C15 LuRh2 | PET-MAD (a learned potential that was trained on r2SCAN), at its own relaxed structure and not DFT's | formation energy per atom -0.8 eV atom⁻¹
CrCl2 (space group Pnnm) | HSE06 hybrid DFT | formation energy per atom -1.5 eV atom⁻¹ [observed: formation enthalpy -395.4 kJ/mol (orthorhombic, 298 K)]
AlVTe2O8 (space group P21/c) | PBE+D3 | formation energy per atom -1.8 eV atom⁻¹
Bi4Si3O12 (space group I-43d) | rev-vdW-DF2 | formation energy per atom -2.1 eV atom⁻¹
Ru3Sn7 (space group Im-3m) | r2SCAN+rVV10, corrected for spin-orbit coupling | formation energy per atom -0.2 eV atom⁻¹
CsSnI3 (space group Pnma) | RPBE | formation energy per atom -1.0 eV atom⁻¹
K3B6O10Cl (space group R3m) | r2SCAN0 | formation energy per atom -2.6 eV atom⁻¹
euclase (BeAlSiO4(OH)) | vdW-DF-cx | formation energy per atom -2.7 eV atom⁻¹ [observed: formation enthalpy -2533 kJ/mol, or -2.9169 eV/atom (euclase, 298 K)]
rhombohedral perovskite CsGeI3 | r2SCAN-L | formation energy per atom -0.9 eV atom⁻¹
rock-salt DyAs | r2SCAN+D4 | formation energy per atom -1.8 eV atom⁻¹ [observed: formation enthalpy -78.1 kcal/mol (NaCl structure)]
MnP-type IrSi | revTPSS | formation energy per atom -0.7 eV atom⁻¹ [observed: formation enthalpy -134 kJ/mol (298 K)]
Mo2N (space group I4_1/amd) | MS2 | formation energy per atom -0.3 eV atom⁻¹ [observed: formation enthalpy -81.9 kJ/mol (at 298 K, by combustion calorimetry)]
tetragonal TlInTe2 | optB86b-vdW | formation energy per atom -0.3 eV atom⁻¹
CrSi (space group P2_13) | r2SCAN+rVV10 | formation energy per atom -0.2 eV atom⁻¹ [observed: formation enthalpy -12.7 kcal/mol, or -0.275 eV/atom (298 K)]
NaCl-type ThN | r2SCAN, corrected for spin-orbit coupling | formation energy per atom -1.7 eV atom⁻¹ [observed: formation enthalpy -93.5 kcal/mol (single crystal, 298 K)]
BaCuB2O5 (space group C2) | revPBE+D3 | formation energy per atom -2.1 eV atom⁻¹
hexagonal Pd2Si | vdW-DF2 | formation energy per atom -0.4 eV atom⁻¹ [observed: formation enthalpy -240 kJ/mol (298 K)]
B2 NiGa (space group Pm-3m) | PET-OMat (a learned potential that was trained on PBE), at its own relaxed structure and not DFT's | formation energy per atom -0.4 eV atom⁻¹ [observed: formation enthalpy -89.81 kJ/mol (powder, 298 K, direct synthesis calorimetry)]
β-Bi2Mo2O9 | BLYP | formation energy per atom -1.9 eV atom⁻¹
rhombohedral NiS | MACE-MPA-0 (a learned potential that was trained on PBE), at its own relaxed structure and not DFT's | formation energy per atom -0.3 eV atom⁻¹ [observed: formation enthalpy -82 kJ/mol (millerite, 298.15 K)]
Gd(NO3)(OH)2 (space group P21) | optB86b-vdW | formation energy per atom -1.6 eV atom⁻¹
rock-salt PdH | PBE+D3 | formation energy per atom -0.1 eV atom⁻¹
α-TiAu | r2SCAN+rVV10, corrected for spin-orbit coupling | formation energy per atom -0.5 eV atom⁻¹
cubic Gd2O3 | revPBE | formation energy per atom -3.3 eV atom⁻¹ [observed: formation enthalpy -434 kcal/mol]